Computed values

[rev-vdW-DF2] Mo2Te3S (space group Cm), sheet, 1 layer (remark: doubtful): E_vac − E_VBM = 5.41 eV
[DFT-LDA] SnGeO4 (space group Cmmm), neutral Li interstitial, 24-atom cell, from the pure elements (remark: doubtful: it includes the strain energy of another functional's geometry): E_f = -1.19 eV
[r2SCAN meta-GGA] Al2 Si2 Sr1 (space group #164): lattice constant a = 4.188 angstrom, cell parameter along the c axis = 7.443 angstrom [expt.: a = 4.183, c = 7.41 Å (single crystal, 90 K, single-crystal diffraction)]
[DFT (PBE)] Ca1 Li2 Si1 (space group #123) (remark: without LO-TO splitting): maximum zone-center phonon frequency (no LO-TO splitting) = 410 cm⁻¹
[PBE+D3(BJ)] Hf3 S5 Se1 (space group #156): theoretical largest energy gap near the Fermi level = 0.443 eV, theoretical energy gap between occupied and unoccupied states = 0.443 eV [expt.: Hf3 S5 Se1 (alloy, P-3m1): band gap = 1.73 eV (300 K, optical absorption edge)]
[DFT (PBE)] ZrOS (space group P213), Se substituting for S, 1 in 8: ΔE_sub = 0.52 eV
[PBE+D3(BJ)] S1 Se1 W1 (space group #187), Cr_W (next to 6 Se), 1/12 substitution (remark: doubtful): theoretical largest energy gap near the Fermi level = 0.429 eV, theoretical energy gap between occupied and unoccupied states = 0.429 eV [expt.: S1 Se1 W1 (P3m1): optical gap = 1.9 eV (film, 1 layer, 0 K, photoluminescence)]
[DFT (PBE)] Ge3 N8 Si1 Sn2 (space group #166), Vac_N[0] (next to 2 Ge, 1 Si and 1 Sn), 28-atom supercell: mean outward relaxation of the nearest neighbours around the defect = 0.020 angstrom, maximum host-atom displacement = 0.238 angstrom
[DFT (PBE)] Ge1 N4 Si2 (space group #6), Vac_N[0] (site 5 of 8), 28-atom supercell (remark: doubtful): theoretical largest energy gap near the Fermi level = 1.410 eV
[DFT (PBEsol)] C54 titanium disilicide(100) surface, 3.6 Å thick film: mean NN distance = 2.454 angstrom, film thickness measured between the outermost atomic centers = 2.221 angstrom, smallest interatomic separation = 2.440 angstrom
[HSE06 hybrid DFT] zirconium titanate(100) surface (space group #31), 7.8 Å thick film: electron affinity = 2.89 eV
[PBE+D3(BJ)] I1 P1 W1 (space group #186) (remark: without LO-TO splitting): maximum zone-center phonon frequency (no LO-TO splitting) = 389 cm⁻¹
[rev-vdW-DF2] WMoS3Se (space group P3m1), Nb substituting for W, 1 in 4: ΔE_sub = -0.90 eV
[PET-OMAD-S (machine-learned potential)] zircon-type scandium phosphate(110) surface (space group #141), 4.7 Å thick film: surface energy per unit area = 0.86 J m⁻²
[PBE+D3(BJ)] Mo3 Se2 Te6 W1 (space group #6): mean interlayer spacing ⟨d⟩ = 13.13 angstrom
[HSE06@PBE] alpha-cristobalite silica(100) surface (space group #92), 10.1 Å thick film: theoretical E_gap = 4.20 eV [expt.: bulk SiO2 (hexagonal, P3121): band gap = 8.9 eV (direct)]